compound  space group  case  method  remark  result  measured
SrLaSnSbO7  Imma  -  r²SCAN  -  shear modulus G 89 GPa; E 225 GPa  -
Na2Zn3O4  C2/c  -  r²SCAN  -  net magnetization 0.00 μB/atom  -
Pd6In2BH  Fm-3m  -  r²SCAN  -  mass per unit volume 10.48 g/cm³; E_coh per atom 4.25 eV/atom; density of states at the Fermi level 0.482 per eV per atom  -
TlSiAsO6  P312  -  r2SCAN+rVV10  -  formation enthalpy -1.80 eV/atom  -
In2N  P-3m1  -  r2SCAN+rVV10  -  mass per unit volume 6.87 g/cm³; E_coh per atom 3.27 eV/atom; density of states at the Fermi level 0.225 per eV per atom  -
Sr8MgAl3Nb4O24  P4/m  neutral O vacancy (VO)  r²SCAN  -  total magnetic moment difference (cell with one vacancy minus perfect cell) 0.00 μB  -
TaMoB2  C2/m  -  PBEsol  -  formation enthalpy -0.71 eV/atom  -
La10Bi8O27  P1  -  r²SCAN  -  shear modulus G 29 GPa; E 75 GPa  -
MgAlSbTe  Pmn21  -  r2SCAN+rVV10  -  theoretical bandgap 1.98 eV  -
PtZn2Ga  P63/mmc  -  r2SCAN+rVV10  -  formation enthalpy -0.46 eV/atom  -
V3Mn5Si16  P222  -  r²SCAN  -  net magnetization 0.00 μB/atom  -
Sr3Ge2Sb4  Pc  -  r2SCANh  -  net magnetization 0.00 μB/atom  -
rhombohedral potassium niobate  R3m  -  r2SCAN+rVV10  -  shear modulus G 45 GPa; E 123 GPa  -
SrSnSi5N8  Pmn21  -  HSE06  -  formation enthalpy -1.06 eV/atom  -
Bi2CoIrSe2  P212121  (001) surface  r²SCAN  on (001), with the saddle 0.48 eV below the gas  r2SCAN activation energy for H2 dissociation from the gas phase 0 eV  -
BaCuSi  P213  (201) surface  r²SCAN  on (201)  r2SCAN activation energy for NH3 dissociation from the gas phase 0.00 eV  -
Mg3Pt(0001) slab  P63/mmc  -  r²SCAN  -  surface energy per unit area 0.92 J m-2  -
CaMg5Ni2O8  I4/mmm  -  r2SCAN+U+rVV10  -  m_h* along the lightest direction 0.90 m_e; m_h* along the heaviest direction 41.44 m_e; magnitude of the exchange splitting of the valence band edge 0.00 eV; separation ΔE between the top valence band and the next lower band at the hole band edge 0.19 eV  -
Ba2Sr3Ni2Sc4Si2O10  I4/mmm  -  a learned potential, on a structure that the potential relaxed and DFT didn't  -  equilibrium volume V_0 from ML force field relaxation only (no DFT relaxation) 15.23 Å3/atom; MLFF formation energy E_form of the MLFF-optimised structure without DFT re-optimisation -2.907 eV/atom; machine-learned force field energy above the hull of competing phases (MLFF-optimised geometry, not optimised by DFT) 28 meV per atom  -
TaSbO5  P21/c  -  r²SCAN  no self-trapped carrier was found  electron self-trapping energy 0.00 eV  -
CsThIr4Ge4  P4mm  -  r²SCAN  -  net magnetization 0.00 μB/atom  -
germanium monosulfide (GeS)  Pbcn  -  HSE06  -  theoretical min. direct gap 1.63 eV; theoretical E_g (with SOC) 1.58 eV  GeS (Pnma): smallest direct gap = 1.6 eV (single crystal, room-temperature absorption), band gap = 1.65 eV
HgCd2O2(OH)Cl  C2/m  (001) surface  band alignment in G0W0 (on r2SCAN's bands)  -  quasiparticle ionisation energy (IE) from G_0W_0 9.30 eV; G0W0 electron affinity of the most stable surface 6.23 eV  -
zircon-type scandium arsenate(310) slab  I41/amd  -  r²SCAN  -  surface energy per unit area 0.86 J m-2  -